Calculated properties

1. Hf3ZrS8 (P2/m): r²SCAN calculated electronic band gap 0.86 eV
2. HfSn2SiO8 (I-4m2): rMGGAC calculated electronic band gap 3.67 eV
3. PbZrO3 (Imma): HSE calculated electronic band gap 3.16 eV
4. polar orthorhombic ZrO2: ωB97X calculated electronic band gap 10.74 eV [experiment: ZrO2 (phase not stated): band gap 5.8 eV]
5. orthorhombic FeNbO4 (Pnc2), in the ScNbO4 lattice: MVS calculated electronic band gap 1.42 eV [experiment: unstrained FeNbO4 (phase not stated): band gap 2.05 eV (indirect, photoelectrolysis quantum efficiency)]
6. rhombohedral Y3Lu3WO12 (R3): r2SCAN+D3(BJ) calculated electronic band gap 3.21 eV
7. Mo2GaC MAX phase (P6_3/mmc): HSEsol calculated electronic band gap 0.00 eV [experiment: band gap 0 eV (a metal, no gap)]
8. hexagonal RbYS2 (P6_3/mmc), +2.25% biaxial strain in (10-10), no Poisson relaxation: r2SCAN50+SOC calculated electronic band gap 5.84 eV [experiment: RbYS2 (R-3m): band gap 4.04 eV (doped, band edge in photoluminescence excitation)]
9. Ca4PBiCl2 (P2/m): WC calculated electronic band gap 0.58 eV
10. monoclinic Cd6S5Te (Cm): optB88-vdW calculated electronic band gap 0.16 eV
11. Y2Sc3In2N7 (R3m), -4.5% biaxial strain in the (0001) plane, other dimensions held: vdW-DF3-opt2 calculated electronic band gap 0.34 eV
12. tetragonal BaCu2Bi2 (P4/nmm): HSE calculated electronic band gap 0.00 eV